CaRh6SbAs3 (space group P-6m2) / GGA-PBEsol / average volume per atom: 15.9 Å3/atom
ThCr2Si2-type LaCo₂P₂ / r2SCAN meta-GGA / average volume per atom: 15.9 Å3/atom
Zr₅Fe₂H₁₂ (space group Cmmm, no. 65) / r2SCAN meta-GGA / average volume per atom: 8.7 Å3/atom
sodium zinc orthosilicate (space group Pc, no. 7) / r2SCAN meta-GGA / average volume per atom: 12.5 Å3/atom; vs measured: volume 12.51 Å³/atom (diffraction)
cubic barium zirconium oxide / r2SCANh / average volume per atom: 14.8 Å3/atom; vs measured: volume 14.73 Å³/atom (diffraction)
Cs₄Sb₂Br₃Cl₉ (space group Amm2, no. 38) / HSEsol / average volume per atom: 32.5 Å3/atom
Sr₂CoMnO₅ (space group Ima2, no. 46) / r2SCAN meta-GGA / average volume per atom: 13.1 Å3/atom
Mg₂FeRh₅B₂ (space group P4/mbm, no. 127) / r2SCAN meta-GGA / average volume per atom: 12.6 Å3/atom
PrCu₂Ge₂ (space group I4/mmm, no. 139) / GGA-PBE / average volume per atom: 18.1 Å3/atom
Li2ThF6 (space group P321) / r2SCAN+rVV10 / average volume per atom: 10.9 Å3/atom
3R-zirconium(II) chloride / r2SCAN+D4 / average volume per atom: 21.9 Å3/atom; vs measured: volume 21.33 Å³/atom (diffraction)
KNiMoF₆ (space group F4̄3m, no. 216) / r2SCAN+U / average volume per atom: 14.9 Å3/atom
Hf₆TcBi₂ (space group P6̄2m, no. 189) / r2SCAN meta-GGA / average volume per atom: 22.0 Å3/atom
iron trichloride (space group P6₃/mcm, no. 193) / r2SCAN+U+rVV10 / average volume per atom: 24.1 Å3/atom; vs measured: FeCl3 (R-3): volume 23.04 Å³/atom (diffraction)
Cs₇Na₅Ce₄F₂₄ (space group P2₁, no. 4) / r2SCAN+U / average volume per atom: 19.3 Å3/atom
Na₂ZnCo₂O₅ (space group Cm, no. 8) / r2SCAN meta-GGA / average volume per atom: 9.4 Å3/atom
K₉Mn₂N₆ (space group P6̄2m, no. 189) / r2SCAN meta-GGA / average volume per atom: 26.1 Å3/atom
titanous chloride (space group Cmmm, no. 65) / r2SCAN+U+rVV10 / average volume per atom: 28.4 Å3/atom; vs measured: TiCl3 (R-3): volume 24.04 Å³/atom (diffraction)
Ag₂SeCl₆ (space group R3̄, no. 148) / rev-vdW-DF2 / average volume per atom: 23.6 Å3/atom
Sr₃LaCrTc₃O₁₂ (space group P1, no. 1) / r2SCAN meta-GGA / average volume per atom: 12.2 Å3/atom
HgTcO₄ (space group R3̄, no. 148) / r2SCAN meta-GGA / average volume per atom: 22.9 Å3/atom
strontium manganese trioxide (space group P6₃mc, no. 186) / r2SCAN+U / average volume per atom: 12.6 Å3/atom; vs measured: SrMnO3 (P63/mmc): volume 11.64 Å³/atom (diffraction)
Cs2MnF3 (space group C2/m) / r2SCAN+U / average volume per atom: 29.8 Å3/atom
KSr(OH)Se·4H2O (space group P4mm) / r2SCAN+rVV10 / average volume per atom: 10.3 Å3/atom